Calculated properties

sX-LDA gives Br4 Cl2 Pd1 Rb2 in I4/mmm a calculated energy band gap of 1.08 eV.
hybrid DFT (HSE06) gives the (10-10) surface of Sc-Zr-Zn compound ScZr2Zn6 in P6/mmm (thickness t = 19.2 Å) a calculated energy band gap of 0.00 eV.
hybrid DFT (HSE06) gives the (010) surface of As1 Rh1 Te1 in P21/c (thickness t = 6.2 Å) a calculated energy band gap of 0.54 eV.
HSEsol gives the (100) surface of Ti3MoN2 in C2/m (8.5 Å film) a calculated energy band gap of 0.00 eV.
hybrid DFT (HSE06) gives the (100) surface of stannite Ag2CdGeSe4 in I-42m (11.7 Å film) a calculated energy band gap of 1.55 eV.
BLYP gives the (100) surface of RbHS (rubidium hydrogen sulfide) in Cmcm (thickness t = 7.3 Å) a calculated energy band gap of 2.78 eV.
DFT (LDA) predicts that the (10-10) surface of YPtSn in P-62m (12.9 Å film) has a calculated energy band gap of 0.00 eV.
hybrid DFT (HSE06) gives the Fe-Co-Ni compound Fe5CoNi4 in P4/m a calculated energy band gap of 0.00 eV.
MS0 predicts that the (001) surface of tetragonal yttrium dicarbide in I4/mmm (thickness t = 15.4 Å) has a calculated energy band gap of 0.00 eV. Experimentally, bulk YC2 (I4/mmm) has a band gap of 0 eV (a metal, no gap).
hybrid DFT (HSE06) predicts that the (010) surface of AgSbSe in Pnma (10.7 Å film) has a calculated energy band gap of 0.00 eV.
r²SCAN+D3(BJ) predicts that rocksalt hafnium mononitride in Fm-3m has a calculated energy band gap of 0.00 eV. As measured, it has a band gap of 0 eV (a metal, no gap).
DFT (r2SCAN) gives the (101) surface of MnAl (manganese aluminum) in I41/amd (thickness t = 13.2 Å) a calculated energy band gap of 0.00 eV.
hybrid DFT (HSE06) gives the strontium indium gallium sulfide SrInGaS4 in I222 a calculated energy band gap of 3.75 eV.
HISS predicts that the (10-10) surface of manganese palladium sulfide MnPdS2 in R-3m (thickness t = 3.6 Å) has a calculated energy band gap of 0.00 eV.
PBEsol+D3(BJ) gives Ba2Zn in I4/mcm a calculated energy band gap of 0.00 eV.
hybrid DFT (HSE06) gives Hf2Au8Zn in Immm a calculated energy band gap of 0.00 eV.
hybrid DFT (HSE06) predicts that the Ru-Pt-Co-Al compound Ru2PtCoAl4 in P4/mmm has a calculated energy band gap of 0.00 eV.
r²SCAN+rVV10 gives an ultrathin sheet of Mo1 Se3 Ta1 Te1 in Cm (1 ML) a calculated energy band gap of 0.26 eV.
HSE12s predicts that the (010) surface of InGaNAs in Cm (3.7 Å film) has a calculated energy band gap of 2.30 eV.
hybrid DFT (HSE06) gives the zirconium germanide Zr2Ge in I4/mcm a calculated energy band gap of 0.00 eV.
hybrid DFT (HSE06) predicts that orthorhombic antiperovskite Sr3SiO has a calculated energy band gap of 0.78 eV. In the lab, it shows an optical gap of 0.84 eV (from a Tauc plot for a direct gap, at room temperature, by diffuse reflectance, on a pressed powder).
hybrid DFT (HSE06) predicts that the (100) surface of PbSn2Te3 in Immm (9.0 Å film) has a calculated energy band gap of 1.02 eV.
HISS gives the Fe-Co-Ni compound Fe2CoNi in Pmmm a calculated energy band gap of 0.00 eV.
BLYP predicts that the (100) surface of Pt-Cu-In compound Pt2CuIn in I4/mmm (thickness t = 8.1 Å) has a calculated energy band gap of 0.00 eV.
DFT (PBEsol) predicts that the (110) surface of Mg-W-Rh compound MgWRh2 in P4/mmm (thickness t = 6.1 Å) has a calculated energy band gap of 0.00 eV.
hybrid DFT (HSE06) predicts that FeGe2 in I4/mcm has a calculated energy band gap of 0.00 eV. In the lab, it shows a band gap of 0 eV (metallic, no gap).
DFT (PBEsol) gives the calcium magnesium oxide Ca2MgO3 in Immm a calculated energy band gap of 4.10 eV.
hybrid DFT (HSE06) gives a (110) thin film of Mg-Sc-Pd compound MgSc3Pd2 (thickness of about 12 Å, with substitution of the outermost Mg by Li) a calculated energy band gap of 0.00 eV.
HSE06+D3 predicts that an ultrathin sheet of MgTe (magnesium telluride) in R-3m (3L) has a calculated energy band gap of 3.16 eV. When bulk MgTe (phase not stated) is measured, the band gap is 3.6 eV.
rVV10 gives Br1 H1 I1 Y1 in P-3m1 a calculated energy band gap of 3.00 eV.
r²SCAN+D3(BJ)-ATM gives the (10-10) surface of Sr-Pd-In compound SrPdIn in P-62m (thickness t = 19.6 Å) a calculated energy band gap of 0.00 eV.
PBEsol+D3(BJ) predicts that the Ba-Mg-Ag compound BaMgAg in I4/mmm has a calculated energy band gap of 0.00 eV.